{"compound": "triclinic SrCuZn(PO4)2", "space_group": "P-1", "method": "HSE06", "calculated direct band gap [eV]": 4.27}
{"compound": "monoclinic BiGaSe3", "space_group": "Pm", "method": "HSE06+D3", "calculated direct band gap [eV]": 1.86, "calculated electronic band gap Eg with SOC included [eV]": 1.48, "density ρ [g/cm3]": 6.33, "signed distance to the hull of all other phases (positive above) [meV atom⁻¹]": 44}
{"compound": "orthorhombic NaGe2N3", "space_group": "Cmc21", "method": "HSE06", "calculated direct band gap [eV]": 4.19, "calculated electronic band gap Eg with SOC included [eV]": 4.07}
{"compound": "Fe2O(BO3) warwickite", "space_group": "P21/c", "method": "r²SCAN+U", "calculated direct band gap [eV]": 0.95}
{"compound": "rhombohedral TlAsO3", "space_group": "R-3", "method": "HSE06", "calculated direct band gap [eV]": 3.48}
{"compound": "anti-K2NiF4-type Sr4P2O", "method": "r²SCAN+rVV10", "calculated direct band gap [eV]": 1.59}
{"compound": "trigonal Rb3V5O14", "space_group": "P31m", "method": "HSE06", "calculated direct band gap [eV]": 3.57, "calculated electronic band gap Eg with SOC included [eV]": 3.48}
{"compound": "monoclinic double perovskite Sr2YNbO6", "method": "HSE06", "calculated direct band gap [eV]": 4.97, "calculated electronic band gap Eg with SOC included [eV]": 4.94, "density ρ [g/cm3]": 5.38, "signed distance to the hull of all other phases (positive above) [meV atom⁻¹]": -17, "measured": "band gap 3.9 eV (powder, diffuse reflectance)"}
{"compound": "zinc-blende AlAs", "space_group": "F-43m", "method": "LDA", "calculated direct band gap [eV]": 1.98, "calculated electronic band gap Eg with SOC included [eV]": 1.21, "measured": "smallest direct gap 3.13 eV (Gamma-Gamma), band gap 2.16 eV (approximate)"}
{"compound": "monoclinic La2SiO5", "space_group": "P21/c", "method": "HSE06", "calculated direct band gap [eV]": 6.30}
{"compound": "scheelite-type HoVO4", "method": "HSE06", "remark": "4f levels left out", "calculated direct band gap [eV]": 4.32, "calculated electronic band gap Eg with SOC included [eV]": 4.31, "measured": "HoVO4 (I41/amd): band gap 3.79 eV (optical absorption)"}
{"compound": "monoclinic Ag2ZrTe3", "space_group": "C2/m", "method": "HSE06", "calculated direct band gap [eV]": 1.15, "calculated electronic band gap Eg with SOC included [eV]": 0.85}
{"compound": "Li3ScO3", "space_group": "P-31m", "method": "HSE06", "calculated direct band gap [eV]": 6.14}
{"compound": "tetragonal Cu2CdGeSe4", "method": "HSE06", "calculated direct band gap [eV]": 0.88, "calculated electronic band gap Eg with SOC included [eV]": 0.81, "measured": "band gap 1.2 eV (tetragonal stannite, single crystal, 300 K, optical absorption), band gap 1.29 eV (stannite, 300 K, indirect)"}
{"compound": "orthorhombic Ca2PbO4", "space_group": "Pbam", "method": "HSE06", "calculated direct band gap [eV]": 3.13, "density ρ [g/cm3]": 6.06, "signed distance to the hull of all other phases (positive above) [meV atom⁻¹]": -34}
{"compound": "rhombohedral BaAl2Sb2O7", "space_group": "R32", "method": "HSE06", "calculated direct band gap [eV]": 4.71, "calculated electronic band gap Eg with SOC included [eV]": 4.37}